ZrV₃ (Fm-3m) / DFT-PBEsol / cell volume per atom 15.0 Å³ per atom
CdBe₃SeTe₃ (R3m), under 2 GPa / DFT-r2SCAN / cell volume per atom 23.3 Å³ per atom
Co₃Ga₂Ge (Cmmm) / DFT-r2SCAN / cell volume per atom 11.7 Å³ per atom
Ba₂PdCuP₂ (P-6m2) / HISS / cell volume per atom 23.9 Å³ per atom
Cd4S3Se (P-4m2) / r2SCAN+D3(BJ) / cell volume per atom 25.8 Å³ per atom
Er3InN (Pm-3m) / DFT-r2SCAN / cell volume per atom 21.7 Å³ per atom; vs expt.: volume = 21.25 Å³/atom (diffraction)
Ca₂AgSn (P4/mmm) / OFR2 / cell volume per atom 25.7 Å³ per atom
Ta₂AlCo₅ (C222), uniaxially strained by -1.2% along [100] / EAM (force field) / cell volume per atom 13.0 Å³ per atom
Zn₆GeO₈ (Fm-3m) / r2SCAN+D3(BJ)-ATM / cell volume per atom 10.1 Å³ per atom
C15 LaCo2 (Fd-3m) / r2SCAN+rVV10 / cell volume per atom 16.1 Å³ per atom
MgHg2Cd3S3Te3 (P31m) / SevenNet-l3i5 (machine-learned potential) / cell volume per atom 30.8 Å³ per atom
Ni₂B (I4/mcm), under 6 GPa / DFT-HSE06 / cell volume per atom 8.3 Å³ per atom; vs expt.: Ni2B (I4/mcm) at ambient pressure: volume = 8.82 Å³/atom (diffraction)
Sc₂MnAuC (P4/mmm), under 2 GPa / DFT-HSE06 (remark: not the ground state) / cell volume per atom 16.2 Å³ per atom
ordered Sn₀.₇₅Ge₀.₂₅Te (Pm-3m) / DFT (LDA) / cell volume per atom 29.1 Å³ per atom
ordered Hf₀.₅Ti₀.₅Se₂ (C2/m) / r2SCAN+rVV10 / cell volume per atom 23.7 Å³ per atom
CdGaAlSeS2Te (P1) / DFT-HSE06 / cell volume per atom 26.2 Å³ per atom
LaHfGe (P4/nmm) / DFT-PBEsol / cell volume per atom 24.2 Å³ per atom
CaTeF₆ (Fm-3m) / DFT-r2SCAN / cell volume per atom 20.3 Å³ per atom
Lu₄SiGe₃O₁₄ (R-3m) / r2SCAN+D3(BJ) / cell volume per atom 10.4 Å³ per atom
YV₂Ga₂ (I4/mmm), under 10 GPa / r2SCAN+SOC / cell volume per atom 16.2 Å³ per atom
LaRhPt (Imma) / r2SCAN+SOC / cell volume per atom 19.3 Å³ per atom
PbGe₂Si₅ (Pmm2) / DFT-r2SCAN / cell volume per atom 22.8 Å³ per atom
Ga2PSb (R3m) / HISS+SOC / cell volume per atom 24.0 Å³ per atom
Ti2GeAsTe2 (P-4m2) / rVV10 / cell volume per atom 22.4 Å³ per atom
RbK₃SeSO₆ (P3m1) / DFT-r2SCAN / cell volume per atom 19.3 Å³ per atom
NiCu₄ (I4/m) / BEEF-vdW / cell volume per atom 12.0 Å³ per atom
TiMo₃S₂Se₆ (P3m1) / HSE06+D3(BJ) / cell volume per atom 18.6 Å³ per atom
ScAs₃Se₆ (R3m) / vdW-DF-cx / cell volume per atom 22.7 Å³ per atom
Ta5Cu (Cmmm) / PET-MAD-S 1.6 (machine-learned potential) / cell volume per atom 17.1 Å³ per atom
CdZn₄Se₄Te (Imm2) / DFT-HSE06 / cell volume per atom 25.4 Å³ per atom
WRu2Zn (Fm-3m), at 5 GPa / DFT-PBEsol / cell volume per atom 13.6 Å³ per atom
Hf2ZrCrN2 (Amm2) / DFT-HSE06 (remark: doubtful) / cell volume per atom 14.5 Å³ per atom